DFT results

| formula | space group | method | result | measured |
|---|---|---|---|---|
| orthorhombic CuCrO4 (copper chromate) | Cmcm, orthorhombic | r2SCAN+rVV10 | ρ 4.36 g/cc; cohesive energy of the solid 4.68 eV per atom | - |
| LiCaAs | P63/mmc | HSE06 | calculated E_g^dir 2.16 eV | - |
| monoclinic MnSbF8 | C2/m, monoclinic | r2SCAN+U+rVV10 | calculated band gap E_g 2.91 eV | - |
| orthorhombic NaSnVO4 | Imma, orthorhombic | r2SCAN | ρ 4.88 g/cc; signed distance to the hull of all other phases (positive above) 72 meV atom⁻¹; cohesive energy of the solid 5.04 eV per atom | - |
| cubic TlHgF3 | Pm-3m, cubic | HSE06 | E_f -1.60 eV per atom | - |
| monoclinic PbU2O4Cl4 | P2/m, monoclinic | r2SCAN+rVV10 | net magnetic moment μ 0.00 μB per atom | - |
| monoclinic Hg3PI3 | Pm, monoclinic | HSE06 | calculated E_g^dir 1.71 eV | - |
| hexagonal EuMgSi | P-62m, hexagonal | r2SCAN | net magnetic moment μ 2.33 μB per atom | EuMgSi (Pnma): saturation moment per atom 2.3 μB (powder, 3 K, vibrating sample magnetometry) |
| hexagonal Li2Ir | P63/mmc, hexagonal | r2SCAN | G-modulus 27 GPa; tensile modulus 73 GPa | - |
| triclinic Mn2VWO6 | P1, triclinic | r2SCAN+U | E_f -2.18 eV per atom | - |
| orthorhombic TlLuSI2 | Pnma, orthorhombic | PBE | E_f -1.29 eV per atom | - |
| tetragonal BeSi4As2 | I41/amd, tetragonal | HSE06 | calculated band gap E_g 1.01 eV | - |
| tetragonal RbCuI2 | I-4m2, tetragonal | HSE06 | calculated band gap E_g 3.15 eV | - |
| tetragonal AcAl2Sn2 | I4/mmm, tetragonal | r2SCAN | net magnetic moment μ 0.00 μB per atom | - |
| trigonal AgFe3O6 | P-31m, trigonal | r2SCAN+U | net magnetic moment μ 0.30 μB per atom | - |
| triclinic Rb3AlC8Cl6 | P1, triclinic | r2SCAN+rVV10 | E_f -1.18 eV per atom | - |
| CuHgSBr | Pmma | HSE06 | calculated band gap E_g 1.87 eV | - |
| Ag2Sr8Se9 | R-3m | PBE | volume per atom 29.6 Å3/atom | - |
| Cs2Pt | P63/mmc | PBE0 | calculated E_g^dir 3.21 eV; ρ 6.44 g/cc | - |
| orthorhombic CsLaSiS4 | P212121, orthorhombic | HSEsol | net magnetic moment μ 0.00 μB per atom | - |
| monoclinic MgTi2V2N5 | Pm, monoclinic | r2SCAN | bulk elastic modulus 284 GPa | - |
| cubic BaHfF6 (barium hexafluorohafnate) | Fm-3m, cubic | r2SCAN | occupied Ba p-band center -7.88 eV | - |
| KTiBr5 | R32 | r2SCAN+rVV10 | net magnetic moment μ 0.00 μB per atom | - |
| olivine Mn2GeS4 | - | r2SCAN+rVV10 | maximum altermagnetic splitting ΔE_max 0.17 eV; average altermagnetic spin splitting 0.022 eV; altermagnetic (AM) stabilisation energy ΔE = min(E_non-AM) − min(E_AM) 7.2 meV per magnetic atom | - |